DFT results

With r2SCAN meta-GGA, we obtain for Cd2HfO4 in Pnma a formation energy of -2.3 eV/atom.
With r2SCAN+rVV10, we obtain for AgCsSiTe3 in P2_13 a volume of 37 Å³/atom.
Calculations on Au3CsGa4 in P4/mmm with r2SCAN+rVV10 yield a spin polarisation of the current, negative for the minority spin of 0.00 %, a root-mean-square Fermi velocity of 8.87 10⁵ m/s, a lowest plasma frequency of any direction of 2.00 eV, a resistivity times mean free path of 16.9 10⁻¹⁶ Ω m², a resistivity times mean free path, along the best axis of 11.9 10⁻¹⁶ Ω m² and a resistivity times mean free path, along the worst axis of 96.1 10⁻¹⁶ Ω m².
With r2SCAN meta-GGA, we obtain for the (01-12) surface of Au5Sn in R32 a surface energy of 0.6 J/m2.
With r2SCAN+rVV10, we obtain for B7F2N7NaO2P in P-1 a net magnetic moment of 0.0 μB/atom.
With r2SCAN meta-GGA, we obtain for a (017)-oriented B2CoFe5 surface in Amm2 a surface energy of 2.6 J/m2.
Calculations on GaN4PSi in R3 with r2SCAN meta-GGA yield a bulk modulus of 234 GPa.
With r2SCAN+U with the gap of G0W0 from r2SCAN, with independent particles, we obtain for FMoO5V in P-1 (gap: G0W0, wavelength: 248, period: 100, width: 30, height: 150) a film's refractive index n at 248 nm of 3.02 and a film's extinction coefficient k at 248 nm of 1.19.
Calculations on MgSSeZn in P3m1 (temperature: 300, mass of: Mg, mass: 54.9) with Boltzmann equation in PET-MAD, on a structure that the potential relaxed and DFT didn't, with Mg's mass set to 54.9 yield a mean lattice thermal conductivity at 300 K by the Boltzmann equation in a learned potential, with one element's mass changed of 15.22 W/(m K), a lattice thermal conductivity in its best direction at 300 K by the Boltzmann equation in a learned potential, with one element's mass changed of 17.60 W/(m K), a lattice thermal conductivity in its worst direction at 300 K by the Boltzmann equation in a learned potential, with one element's mass changed of 10.45 W/(m K), a ratio of the best direction's lattice thermal conductivity to the worst's at 300 K by the Boltzmann equation in a learned potential, with one element's mass changed of 1.68, a mean lattice thermal conductivity with one isotope of each element at 300 K by the Boltzmann equation in a learned potential, with one element's mass changed of 16.04 W/(m K) and a mean width of the phonons, as a share of their frequency, at 300 K by the Boltzmann equation in a learned potential, with one element's mass changed of 1.07 %.
Calculations on BaNi2F6 in P-31m with r2SCAN+U (remark: the magnetic order is undecided) yield a net magnetic moment of 0.4 μB/atom.
Calculations on MgS8Sc7 in Fm-3m with r2SCAN meta-GGA yield a net magnetic moment of 0.0 μB/atom.
Calculations on CrO4Ta in P2/c with r2SCAN+U yield a computed least direct gap of 2.78 eV and a computed band gap with spin-orbit coupling of 2.61 eV. In experiments on CrO4Ta (alloy, P42/mnm), the band gap is 2.82 eV (UV-vis diffuse reflectance).